Simulation summary

crystal & space group & case & theory & remark & result & measured \\
\hline
TiPbN$_{2}$ & #46 & - & PBEsol & - & mean atomic volume 15.6 Å^3/atom & - \\
Bi$_{2}$SSe$_{2}$ & - & freestanding sheet, two layers, parallel, Se over Se & PET-OMat-S+D3(BJ) (machine-learned potential) & - & bilayer binding energy 0.177 J m⁻² & - \\
GaLiSeS & #10 & 1 + 1 superlattice & PBEsol & - & theoretical E$_{g}$ 0.81 eV & - \\
Zr$_{2}$LaCsO$_{6}$ & #38 & - & MACE-MPA-0+D3(BJ) (machine-learned potential) & - & heat of formation -3.33 eV/atom & - \\
ordered TaSe$_{1.75}$S$_{0.25}$ & #8 & - & PBE+D3(BJ) & doubtful & electronic density of states near the Fermi level (within about 0.4 eV) 0.627 states/eV per atom & - \\
BaSrMn2O6 & P-3m1 & 2 + 2 superlattice & PBE & not the ground state & net spin moment 0.60 Bohr magnetons per atom & - \\
niobium disulfide & - & freestanding sheet, two layers, turned 180°, S over Nb & PBE+D3(BJ) & - & cell parameter a 3.305 Å; nearest-neighbor distance averaged over all atoms 2.467 Å; out-of-plane distance between the outermost atoms 9.121 Å; spacing d between monolayer centers in the bilayer 5.985 Å & - \\
Ga2AlAs3 & P3m1 & - & PBEsol & - & cell parameter a 4.024 Å; lattice constant c 9.846 Å; mass density 4.706 g/cm3; nearest-neighbor distance averaged over all atoms 2.461 Å; mean interatomic distance between gallium and its 4 nearest neighbouring atoms 2.465 Å & - \\
zinc-blende GaN & F-43m & - & PBEsol & - & hole conductivity effective mass (directional harmonic mean) 0.350 m_0 & GaN (phase not stated): hole mass 0.6 m_e (4 K) \\
Ag2Cu2NiPdSn2 & Pm & 3 + 3 superlattice & PET-OMat-S (machine-learned potential) & - & heat of formation -0.06 eV/atom & - \\
Al2AsSb & R3m & - & SevenNet-l3i5 (machine-learned potential) & - & heat of formation -0.30 eV/atom & - \\
gallium selenide & - & freestanding sheet & LAK & - & conduction band minimum below the vacuum level 3.18 eV & - \\
tausonite (STO) & - & - & PBE & - & mean atomic volume 12.3 Å^3/atom & volume 11.91 Å³/atom (diffraction) \\
Ge4SSe3 & Pm & - & rev-vdW-DF2 & doubtful & hole conductivity effective mass (directional harmonic mean) 0.474 m_0 & - \\
gallium(II) sulfide & - & freestanding sheet, two layers, parallel, S over Ga & r2SCAN+D3(BJ) & - & conduction band minimum below the vacuum level 3.73 eV & - \\
ordered CsI$_{0.5}$Br$_{0.5}$ & #123 & 1 + 1 superlattice & AM05 & - & mean atomic volume 45.5 Å^3/atom & - \\